First-principles data

Crystal	Symmetry	System	Theory	Remark	Volume [A^3/atom]	experiment
Au3Cu	Imm2	-	r2SCAN meta-GGA	-	16	Au3Cu (Pm-3m): volume = 15.76 Å³/atom (diffraction)
Nb3Ga4	Immm	-	GGA-PBEsol	-	16	-
IrAu3	Pm-3m	-	r2SCAN meta-GGA	-	17	-
SrO (strontium oxide)	P63/mmc	+2% isotropic strain within the (11-20) plane	rigid-ion Morse (force field)	-	18	unstrained SrO (Fm-3m): volume = 17.19 Å³/atom (298 K, diffraction)
Ir5Ag	P4/mmm	-	r2SCAN meta-GGA	-	15	-
Fe3Ir	P4/mmm	-	r2SCAN meta-GGA	-	13	-
TaMoCo2	P21/m	-	MACE-MPA-0 (machine-learned potential)	-	13	-
C3Si2	Imma	-	SevenNet-0 (machine-learned potential)	doubtful: it relaxed to a cell whose proportions differ from the given one's by over 8%	9	-
RbMoBr6	R-3m	-	r2SCAN meta-GGA	-	33	-
Pb3Nb2O8	R-3m	-	r2SCAN meta-GGA	-	16	-
C4H10NO5Re	Pca21	under 2 GPa pressure	rVV10	-	9	C4H10NO5Re (Pca21) at ambient pressure: volume = 9.40 Å³/atom (100 K, diffraction)
ThSi2-type yttrium disilicide	-	+0.5% isotropic strain within the (110) plane	SevenNet-l3i5 (machine-learned potential)	-	20	unstrained YSi2 (P6/mmm): volume = 17.53 Å³/atom (diffraction)
LuFeSi	Pnma	-	HSE06 hybrid DFT	-	16	-
Ta3Sn	Pm-3n	+2% uniaxial strain along [111]	GGA-PBEsol	-	18	unstrained Ta3Sn (Pm-3n): volume = 18.36 Å³/atom (diffraction)
B20 CoSi	P213	-	MACE-MPA-0 (machine-learned potential)	-	11	-
HfRhNiZn	I-4m2	-	r2SCAN meta-GGA	-	14	-
FeAlSn	I4mm	+1.5% isotropic strain within the (001) plane	SOGGA11	-	17	-
Ba2LaNbO6	Fm-3m	-	GGA-PBEsol	-	16	Ba2LaNbO6 (C2/m): volume = 16.10 Å³/atom (diffraction)
MnPd3Co3Pt	P4mm	-	GGA-PBEsol	-	13	-
Pb4H6Cl10Si4	P-1	-3.6% [100] uniaxial strain	r2SCAN+D3(BJ)	-	25	-
SrRh6Sn3As	P-6m2	-	r2SCAN meta-GGA	-	18	-
PbMn2Cl6	P-31m	-2% uniaxial strain along [0001]	r2SCAN meta-GGA	-	25	-
La2SiO5 (lanthanum oxyorthosilicate)	C2/c	+3% isotropic strain within the (001) plane	PET-OMat-S (machine-learned potential)	-	17	-
ordered CoGa0.75Al0.25	R-3m	-	PET-MAD-S 1.6 (machine-learned potential)	-	11	-
CaGa4O7	C2/c	+1% [010] uniaxial strain	GFN1-xTB (tight binding)	-	13	unstrained CaGa4O7 (C2/c): volume = 13.36 Å³/atom (diffraction)
Pd2AgCu2In	P-6m2	under 16 GPa pressure	GGA-PBEsol	-	14	-
Hf3Pd	Pm-3n	-	SOGGA	-	19	-
LiLuTe2	R-3m	-	PET-OMAD-S+D3(BJ) (machine-learned potential)	-	25	-
Cd5Cu	Cmmm	-	r2SCAN meta-GGA	-	20	-
CoPt3Ni12	P4/mmm	-	PET-OMat-S (machine-learned potential)	-	12	-
Mo3PtS7Te	Pm	+1.2% [100] uniaxial strain	r2SCAN+D3(BJ)	-	20	-
Ag9Cu	C2/m	+1% [001] uniaxial strain	PET-OMat-S (machine-learned potential)	-	17	-